Simulation summary

When MnFeCo2 (space group #225) is calculated with r2SCAN, the bulk elastic modulus is 203 GPa.
We ran r2SCAN+rVV10 on thoreaulite (SnTa2O6) and found that its bulk elastic modulus is 127 GPa.
We ran LDA on InAsS (space group Pnma) and found that its bulk elastic modulus is 27 GPa.
We ran r2SCAN+rVV10 on K2NaAlAs2 (space group #72) and found that its bulk elastic modulus is 27 GPa.
We ran r2SCAN on Ca2MgIr2 (space group #71) and found that its bulk elastic modulus is 81 GPa.
When VP2 (space group C2/m) is calculated with r2SCAN, the bulk elastic modulus is 160 GPa.
We ran r2SCAN on K2Au3 (space group #71) and found that its bulk elastic modulus is 40 GPa.
We ran r2SCAN on Cr3AlC2 (space group #187) and found that its bulk elastic modulus is 150 GPa.
When Fe4Al3Si (space group #139) is calculated with r2SCAN, the bulk elastic modulus is 102 GPa.
When Na2HgPb (space group #63) is calculated with r2SCAN+rVV10, the bulk elastic modulus is 20 GPa.
When SrSn3Te4 (space group R-3m) is calculated with r2SCAN+rVV10, the bulk elastic modulus is 44 GPa.
We ran r2SCAN on Be2GeSiN4 (space group #82) and found that its bulk elastic modulus is 223 GPa.
We ran r2SCAN+rVV10 on La3As2Se (space group #71) and found that its bulk elastic modulus is 74 GPa.
When magnesium metasilicate (space group #2) is calculated with r2SCAN, the bulk elastic modulus is 111 GPa. As measured, MgSiO3 (perovskite, Pnma) has a bulk modulus of 254 GPa (K' fixed at 4, high-pressure X-ray diffraction).
We ran r2SCAN on LaMg3Ga2 (space group P6/mmm) and found that its bulk elastic modulus is 52 GPa.
When Ca5Ag2Bi (space group #140) is calculated with r2SCAN, the bulk elastic modulus is 33 GPa.
When diamond cubic silicon is calculated with r2SCAN, the bulk elastic modulus is 97 GPa. Experimentally, it has a bulk modulus of 98 GPa (diamond).
We ran r2SCAN+rVV10 on BiInS3 (space group #62) and found that its bulk elastic modulus is 44 GPa.
We ran r2SCAN+D4 on PtTe (space group #166) and found that its bulk elastic modulus is 65 GPa.
When BaLaPb (space group I4/mmm) is calculated with r2SCAN, the bulk elastic modulus is 29 GPa.
When MgNi4O5(O2)2 (space group #13) is calculated with r2SCAN+U, the bulk elastic modulus is 78 GPa.
When BiAl2Se4 (space group #126) is calculated with r2SCAN+rVV10, the bulk elastic modulus is 26 GPa.
We ran r2SCAN+rVV10 on 1T-titanium disulfide (space group #164) and found that its bulk elastic modulus is 42 GPa. Measurements on it find a bulk modulus of 45.9 GPa (by x-ray diffraction under pressure).
When Ta2Ni3Ga (space group P63/mmc) is calculated with r2SCAN, the bulk elastic modulus is 220 GPa.
We ran r2SCAN on Zr2AgCd (space group #99) and found that its bulk elastic modulus is 94 GPa.
We ran r2SCAN on LaSb3O9 (space group #63) and found that its bulk elastic modulus is 150 GPa.
When double perovskite barium manganese tungstate (space group #225) is calculated with r2SCAN+U, the bulk elastic modulus is 135 GPa.
We ran r2SCAN on TiZn2Al (space group P4/mmm) and found that its bulk elastic modulus is 116 GPa.
We ran r2SCAN on Sc2MgCu3 (space group #164) and found that its bulk elastic modulus is 89 GPa.
When AgHgTeCl (space group #55) is calculated with r2SCAN+rVV10, the bulk elastic modulus is 25 GPa.
We ran r2SCAN on HfAu3 (space group #59) and found that its bulk elastic modulus is 168 GPa.
When RbNaCoO3 (space group #15) is calculated with r2SCAN+U, the bulk elastic modulus is 67 GPa.